Simulation summary

orthorhombic dicalcium silicide; GW (G0W0 from PBE); theoretical energy band gap: 0.61 eV [measured: band gap = 0.9 eV (298 K, from conductivity slope or optical absorption edge, not stated which)]
Hf3Zr2S10, sheet, +0.5% uniaxial strain along a shortest lattice vector; RPBE; VBM depth below vacuum: 6.40 eV
Ge₃HfO₈ [Immm, #71], -1.5% [010] uniaxial strain; PET-MAD-S 1.6 (machine-learned potential); V/N: 10.1 Å³/atom
Al₂Ga₂In₃P₇ [R3m, #160], (101̄0) plane strained biaxially by +2.4%; DFT (LDA); V/N: 22.6 Å³/atom
SnGeSiN₄ [Cm, #8]; DFT-PBEsol; electron band mass: 0.28 m_0
stannite Cu2MnSnS4 [I-42m], -1.5% biaxial strain in the (100) plane; DFT-PBE; magnetization M: 0.61 μ_B/atom [measured: unstrained Cu2MnSnS4 (I-42m): saturation moment per atom = 0.5875 μB (in a saturating field, 1.4 K, vibrating-sample magnetometry)]
zinc silicon diphosphide [P4/mmm, #123]; DFT-r2SCAN; theoretical energy band gap: 0.00 eV [measured: ZnSiP2 (chalcopyrite, I-42d): band gap = 2.07 eV (298 K, pseudodirect, possibly indirect)]
YGdO₂ [R3m, #160], (0001) plane strained biaxially by -1%; MACE-MPA-0 (machine-learned potential); energy relative to the unstrained structure: 2.138 meV per atom; mean biaxial stress (tension positive): -1.804 GPa
Ti₂SSe₂Te [P3m1, #156]; PBE+D3(BJ); E_f: -0.96 eV atom⁻¹
Zr₄CP₄ [I4/mmm, #139]; SCAN; theoretical energy band gap: 0.00 eV
SnSi₆C₇ [R3m, #160]; DFT-PBEsol; hole effective mass (harmonic mean over directions): 0.608 m_0
zinc blende indium monoantimonide; PET-OMat-S (machine-learned potential); hardness (Vickers, empirical estimate): 2.429 GPa; longitudinal wave speed c_L in a polycrystal: 3.317 km s⁻¹; polycrystalline shear wave velocity: 1.728 km s⁻¹; elastic Debye temperature θ_D: 173.6 K [measured: Vickers hardness = 2.2 GPa (sphalerite, 50 g load), longitudinal speed of sound = 3.59 km/s (293 K), transverse speed of sound = 1.91 km/s (293 K), Debye temperature = 202 K]
RuRe [P3m1, #156], (0001) plane strained biaxially by +1.5%; PET-OMat-S (machine-learned potential); V/N: 14.7 Å³/atom
FeCuC₂O₆ [R3̄, #148]; PBE0; magnetization M: 0.50 μ_B/atom
AlAgSSe [R3m, #160], (0001) plane strained biaxially by -1.5%; DFT-PBE (remark: without LO-TO splitting); highest optical phonon frequency at Γ: 517 cm-1
La₂S₂Te [P3̄m1, #164], in the Nd₂S₂Te lattice; DFT-r2SCAN; min. optical phonon freq. at Γ (imag. as negative): 84.92 cm-1